First-principles data

formula	space group	case	functional	remark	result	experiment
CaMgIn	P4/nmm, tetragonal	under an applied pressure of 3 GPa	LDA (VWN)	-	N(E) within ~0.2 eV of EF 0.437 states/eV per atom	-
LuInTa2O8	Cm, monoclinic	-	SevenNet-0 (machine-learned potential)	-	B0 151 GPa	-
Sc4NbTe4	C2/m, monoclinic	-	r2SCAN	without LO-TO splitting	highest phonon wavenumber at q = 0 (without LO–TO splitting) 242 cm⁻¹	-
InGa2PSb2	I-4m2	-	r2SCANh	-	mean atomic volume 27.5 Å3/atom	-
BaSr2Tl4O9	R32, rhombohedral	-	MACE-MPA-0+D3(BJ) (machine-learned potential)	without LO-TO splitting	highest phonon wavenumber at q = 0 (without LO–TO splitting) 518 cm⁻¹	-
Mg3ZnTe4	P-43m, cubic	-	r2SCAN+D3(BJ)-ATM	-	frequency of the lowest Γ-point optical mode (negative values denote imaginary frequencies) 56.49 cm⁻¹; ⟨ε∞⟩ 5.570; long-wavelength index of refraction (isotropic average) 2.360; optical birefringence (extraordinary minus ordinary) 0.000	-
ZrTiPt2Si2	P-4m2, tetragonal	(100) plane strained biaxially by -2.4%	PBEsol	-	frequency of the lowest Γ-point optical mode (negative values denote imaginary frequencies) 102.8 cm⁻¹	-
HfSi3C4	Amm2, orthorhombic	with the lattice vectors of TiSi3C4	PBEsol	-	calculated bandgap 0.71 eV	-
Zr3Se2SH3Cl3	Cm, monoclinic	-	MACE-MPA-0+D3(BJ) (machine-learned potential)	-	Hill shear modulus 22.54 GPa; modulus of elasticity (Hill average) 58.32 GPa; highest Γ-point phonon frequency of the simulation cell 1171 cm⁻¹; energy of mixing ΔE_mix (reference states: ZrSHCl and ZrSeHCl, both in space group R3m) -2.264 meV per atom; νH 0.294	-
barium carbonate (BaCO3)	Imm2, orthorhombic	-	rSCAN	-	calculated bandgap 4.67 eV	-
MgZnO2	Cmmm, orthorhombic	-	TASK	-	calculated lowest direct bandgap 3.824 eV	MgZnO2 (alloy, P63mc): band gap = 4.5 eV (film)
Ba2CoAl	R3m, rhombohedral	-	r2SCAN	-	formation energy 0.10 eV/atom	-
TaW4	R-3m, rhombohedral	(11-20) plane strained biaxially by +1%	PET-OMAD-S (machine-learned potential)	-	elastic strain energy 4.057 meV per atom; average in-plane normal stress (+ tensile, − compressive) 3.998 GPa	-
TiCr5Se6	P-31m	-	r2SCAN	doubtful: the cell and its end members may not have kept one structure	energy of mixing ΔE_mix (reference states: TiSe and CrSe, both in space group P63/mmc) 17.30 meV per atom	-
Mg3CuS3Se	Cm	-	r2SCAN	-	mean atomic volume 22.2 Å3/atom	-
Zr3S2Se2Te2	P3m1	-	r2SCAN+D3(BJ)	without LO-TO splitting	highest phonon wavenumber at q = 0 (without LO–TO splitting) 305 cm⁻¹	-
Co2AuIn	P4/mmm, tetragonal	-	MACE-MPA-0 (machine-learned potential)	-	C44 92.94 GPa; νH 0.325; polycrystalline P-wave velocity 4.194 km/s; polycrystalline shear wave velocity 2.136 km/s; Debye temperature from elastic wave velocities 288.9 K	-
Ba2CdTeO6	R-3, rhombohedral	(0001) plane strained biaxially by +2.4%	DD-RSH-CAM	-	calculated bandgap 4.04 eV	unstrained Ba2CdTeO6 (I4/m): band gap = 3.3 eV (powder, diffuse reflectance)
RhNiZn2	P4/mmm, tetragonal	-	WC	-	N(E) within ~0.2 eV of EF 0.344 states/eV per atom; ⟨vF⟩ 5.290 10⁵ m/s	-
ZrTiTa2Nb4Ge4	I4mm, tetragonal	-	AM05	doubtful: it includes the strain energy of another functional's geometry	formation energy -0.49 eV/atom	-
LaBiGa2O6	R3, rhombohedral	-	r2SCAN	without LO-TO splitting	highest phonon wavenumber at q = 0 (without LO–TO splitting) 707 cm⁻¹	-
Hf2MnRu	Fm-3m, cubic	with the lattice vectors of Ta2MnRu	rMS-RPBEl	-	magnetic moment per atom 0.00 Bohr magnetons per atom	-
HfTi2InB	P4/mmm, tetragonal	-	PBEsol	without LO-TO splitting	highest phonon wavenumber at q = 0 (without LO–TO splitting) 683 cm⁻¹	-
W4S5Se3	P3m1, trigonal	-	HSE06+D3(BJ)	-	calculated bandgap 1.09 eV	-
TaNb3W2Zn2	I4mm, tetragonal	-	HSE06	-	calculated bandgap 0.00 eV	-
CsK2InCl6	R3, rhombohedral	ε_biax = +2% in the (0001) plane, all other strains zero	PBEsol	-	frequency of the lowest Γ-point optical mode (negative values denote imaginary frequencies) 39.31 cm⁻¹; ⟨ε∞⟩ 2.510; long-wavelength index of refraction (isotropic average) 1.584; optical birefringence (extraordinary minus ordinary) -0.008	-
CuGeNO	Pmc2_1, orthorhombic	-	MACE-MPA-0 (machine-learned potential)	-	mean atomic volume 13.9 Å3/atom	-
MgCd4Se2Te3	R3m, rhombohedral	under an applied pressure of 2 GPa	r2SCAN	-	calculated bandgap 0.90 eV	-
LiIrBi2O6	R3, rhombohedral	(11-20) plane strained biaxially by -1.2%	r2SCAN	-	N(E) within ~0.2 eV of EF 0.422 states/eV per atom; elastic strain energy 1.492 meV per atom; average in-plane normal stress (+ tensile, − compressive) -1.517 GPa	-
PtV2S4Se2	C2/m, monoclinic	with the lattice vectors of PtNb2S4Se2	rVV10	-	frequency of the lowest Γ-point optical mode (negative values denote imaginary frequencies) 60.29 cm⁻¹	-
B2 CoAl	Pm-3m	+1% biaxial strain in the (111) plane	MS-PBEl	-	N(E) within ~0.2 eV of EF 0.423 states/eV per atom; ⟨vF⟩ 2.807 10⁵ m/s; elastic strain energy 3.097 meV per atom; average in-plane normal stress (+ tensile, − compressive) 4.406 GPa	-
Cr3Si	Pm-3n	-	SOGGA	-	calculated bandgap 0.00 eV	band gap = 0 eV (A15, metallic, no gap)